Calculated properties

Calculations on cubic GaLi3 [Fm-3m, cubic] (-1.2% biaxial strain parallel to (110)) with DFT-r2SCAN yield a D(E) averaged from about 0.2 eV below to about 0.2 eV above E_F of 0.369 states/eV per atom, a Fermi velocity averaged over the Fermi surface of 8.654 10⁵ m/s, an E_strain of 0.927 meV atom⁻¹ and a direction-averaged in-plane stress σ_ip (positive for tension) of -0.856 GPa.
With r2SCAN-L, we obtain for trigonal GaInPAs [P3m1, trigonal] (-0.8% biaxial strain parallel to (10-10)) a calculated energy gap of 0.30 eV.
With DFT-PBEsol, we obtain for monoclinic AcCsSeS [P2/m, monoclinic] an isotropic shear modulus μ (Hill approximation) of 18.45 GPa, an aggregate Young's modulus Y (VRH) of 46.92 GPa, a maximum phonon frequency at Γ (simulation cell) of 214.7 1/cm, an energy relative to the composition-weighted average of CsAcS2 and CsAcSe2 in their R-3m forms of 8.139 meV atom⁻¹, an isotropic Poisson ratio (VRH) of 0.271 and a polycrystalline P-wave velocity of 3.275 km/s.
With PBEsol+D3(BJ), we obtain for tetragonal Al2GaP2Sb [I-4m2, tetragonal] an effective mass of electrons of 0.35 m0.
With DFT-PBEsol, we obtain for In3BSbPAs2 [Cm] an E_form of 0.10 eV atom⁻¹.
Calculations on ZnIn2S2Se2 [P1] (at 8 GPa) with DFT-r2SCAN (remark: without LO-TO splitting) yield a highest-frequency Γ mode without LO–TO splitting of 353 1/cm.
Calculations on tetragonal Al3PtRh2 [P4/mmm, tetragonal] with optB88-vdW yield a D(E) averaged from about 0.4 eV below to about 0.4 eV above E_F of 0.434 states/eV per atom.
Calculations on B2 AuZn [Pm-3m] with r2SCAN+rVV10 yield an E_form of -0.22 eV atom⁻¹. In experiments on it, the formation enthalpy is -46.1 kJ/mol (298 K).
With DFT-PBEsol, we obtain for BaZrO3 [I4/mcm] (remark: without LO-TO splitting) a highest-frequency Γ mode without LO–TO splitting of 788 1/cm. When BaZrO3 (cubic perovskite, Pm-3m) is measured, the highest zone-centre phonon is 520 cm⁻¹ (ceramic, IR spectroscopy).
Calculations on HfTaTi2N2 [Pm] with TM yield a D(E) averaged from about 0.2 eV below to about 0.2 eV above E_F of 0.465 states/eV per atom.
Calculations on kesterite SnZnAg2Te4 (biaxially strained by +2.25% in the (001) plane, cell otherwise fixed) with evGW0@r2SCAN yield a calculated direct band gap of 0.725 eV.
Calculations on monoclinic Cu3LiO2 [P2, monoclinic] with HSE12 yield a calculated energy gap of 2.99 eV.
With DFT-HSE06, we obtain for orthorhombic SnBa2S4 [Ama2, orthorhombic] (remark: doubtful: it includes the strain energy of another functional's geometry) an E_form of -1.60 eV atom⁻¹.
Calculations on In3Pb [Pm-3m] with rSCAN yield a calculated energy gap of 0.00 eV.
With DFT-PBEsol, we obtain for monoclinic Ga3AlHg2Se4 [Cm, monoclinic] a m_h* (harmonic average over directions) of 0.393 m0, a maximum phonon frequency at Γ (simulation cell) of 396.9 1/cm and an energy relative to the composition-weighted average of HgGa2Se2 and HgAl2Se2 in their C2/m forms of -5.680 meV atom⁻¹.
Calculations on Cd2Hg2ZnSe5 [R3m] with PET-OMat-S (machine-learned potential) yield a lowest q = 0 optical phonon frequency ν_opt (minus sign if imaginary) of 19.81 1/cm.